Calculated properties

With r2SCAN+rVV10, we obtain for Tl$_2$SnSb$_2$S$_6$ (space group P-3) an enthalpy of formation of -0.43 eV atom⁻¹.
Calculations on Mg$_2$Ge$_3$O$_8$ (space group P4$_3$32) with r²SCAN yield an enthalpy of formation of -2.18 eV atom⁻¹.
Calculations on BaCuSiTe$_3$ (space group Pc) with HSE yield an enthalpy of formation of -0.83 eV atom⁻¹.
Calculations on δ-gallium selenide with r2SCAN+rVV10 yield an enthalpy of formation of -0.68 eV atom⁻¹. In experiments on GaSe (phase not stated), the formation enthalpy is -145 kJ/mol (single crystal, 298.15 K, combustion and synthesis calorimetry).
Calculations on CaNiIn2 (space group Cmcm) with r2SCAN+rVV10 yield an enthalpy of formation of -0.45 eV atom⁻¹.
With r²SCAN, we obtain for calcium pyroniobate (Ca$_2$Nb$_2$O$_7$) (space group P-1) an enthalpy of formation of -3.14 eV atom⁻¹. Measurements on Ca2Nb2O7 (P21) find a formation enthalpy of -3346 kJ/mol, or -3.153 eV/atom (298.15 K).
Calculations on CaBeO$_2$ (space group P2$_1$2$_1$2$_1$) with r²SCAN yield an enthalpy of formation of -2.94 eV atom⁻¹.
Calculations on SrAg$_2$GeTe$_4$ (space group I222) with r²SCAN yield an enthalpy of formation of -0.55 eV atom⁻¹.
Calculations on Cu$_2$Mg$_3$(AsO$_4$)$_4$ (space group P1) with r2SCAN+U yield an enthalpy of formation of -1.64 eV atom⁻¹.
Calculations on CaPdCu (space group Imma) with r²SCAN yield an enthalpy of formation of -0.49 eV atom⁻¹.
Calculations on Mg<sub>2</sub>MnO<sub>6</sub>W (space group R3, No. 146) with r2SCAN+U yield an enthalpy of formation of -2.56 eV atom⁻¹.
With r2SCAN+U+rVV10, we obtain for Sc$_2$Ti$_2$O$_7$ (space group C2/m) an enthalpy of formation of -3.56 eV atom⁻¹.